Simulation summary

* Pb2TeS (space group P4/mmm, tetragonal), (110) slab, 6.3 Å film: HSE03 ionization energy 4.5 eV
* LiNO2 (space group Imm2, orthorhombic), (010) slab, 12.9 Å film: DFT-PBEsol ionization energy 7.0 eV
* Ga2PSb (space group P3m1), (11-20) surface, 6.1 Å film: DFT-PBEsol ionization energy 5.0 eV
* Ca2PI (space group R-3m, rhombohedral), (11-20) slab, 8.6 Å film: DFT (r2SCAN) ionization energy 3.9 eV
* TiGe2O6 (space group C2/c, monoclinic), (001) slab, 5.2 Å film: hybrid DFT (HSE06) (remark: doubtful: the result may have an error that comes from the set-up or the analysis) ionization energy 8.8 eV
* Ga2AlAs3 (space group Imm2, orthorhombic), (010) slab, 6.0 Å film: PBE+rVV10L ionization energy 5.2 eV
* strontium nitride fluoride (Sr2NF) (space group R-3m, rhombohedral), (11-20) slab, 3.8 Å film: AM05 (remark: doubtful: the pseudopotential, basis or grid may have caused an error) ionization energy 1.2 eV
* zinc silicon nitride (ZnSiN2) (space group R3m, rhombohedral), (11-20) slab, 4.6 Å film: HSE06@PBE ionization energy 6.5 eV
* lithium antimonate (LiSbO3) (space group R-3, rhombohedral), (11-20) slab, 7.8 Å film: r2SCAN+D3(BJ) ionization energy 7.7 eV
* cadmium chloride (CdCl2), two-dimensional crystal: HSE06@PBE ionization energy 8.9 eV
* Zn2SeTe (space group R3m, rhombohedral), (11-20) slab, 8.3 Å film: DFT (LDA) ionization energy 5.7 eV
* Ge2SSe (space group P2_1/m, monoclinic), two-dimensional crystal, 2 layers: rVV10 ionization energy 4.9 eV; vs experiment: Ge2SSe (alloy, Pnma): ionisation energy = 5.6 eV (XPS)